[DFT (LDA)] MnCu2Ga (Fm-3m), started as Fm-3m: density of states N(E) averaged over approximately E_F ± 0.2 eV = 0.353 states/eV per atom, average electron speed at the Fermi level = 7.001 10⁵ m/s, electron spin polarization in an energy window around E_F = -1.98 %, largest on-site spin moment = 3.137 μB
[MS1] CdYCsCl6 (P312): ΔH_f = -1.99 eV/atom
[DFT-PBEsol] AlCo2Ge (Fm-3m): elastic constant C12 = 154.4 GPa, elastic constant C44 = 109.6 GPa, largest on-site spin moment = 0.603 μB, Poisson's ratio (Hill) = 0.304, v_L (polycrystal) = 6.340 km s⁻¹, transverse sound velocity v_t of the polycrystalline aggregate = 3.365 km s⁻¹
[PET-OMat-S (machine-learned potential)] cubic K2SnCl6 (Fm-3m): mean atomic volume = 30.0 A^3/atom [experiment: volume = 27.64 Å³/atom (diffraction)]
[DFT-r2SCAN] CrWMn2Rh12 (I4/mmm): mean atomic volume = 13.8 A^3/atom
[r²SCAN+rVV10] Mo3VSe4Te4 (Pm): mean atomic volume = 23.3 A^3/atom
[DFT-r2SCAN] CoScC2 (P4/nmm): reflectance R at λ = 589 nm = 51.97 %, index of refraction at 589 nm = 2.822, index of refraction at 193 nm = 1.592
[DFT-r2SCAN] CuV3Hf2 (R-3m) (remark: doubtful: two programs disagree under PBEsol): index of refraction at 589 nm = 2.679, extinction coefficient at 589 nm = 3.829, extinction coefficient at 193 nm = 2.308
[DFT-PBEsol] ScLu2O2 (I4/mmm), constrained to the Lu2BiO2 lattice: Poisson's ratio (Hill) = 0.267, v_L (polycrystal) = 3.446 km s⁻¹, transverse sound velocity v_t of the polycrystalline aggregate = 1.944 km s⁻¹, elastic-constant Debye temperature T_D = 243.1 K
[SOGGA] Sn8PdAgLa4 (Cm): density of states N(E) averaged over approximately E_F ± 0.4 eV = 0.414 states/eV per atom
[N12-SX] Bi2SnPb (Fm-3m): density of states N(E) averaged over approximately E_F ± 0.2 eV = 0.660 states/eV per atom, average electron speed at the Fermi level = 10.54 10⁵ m/s
[LDA+U] Ru2CeSi2 (I4/mmm): mean atomic volume = 16.3 A^3/atom [experiment: volume = 17.15 Å³/atom (diffraction)]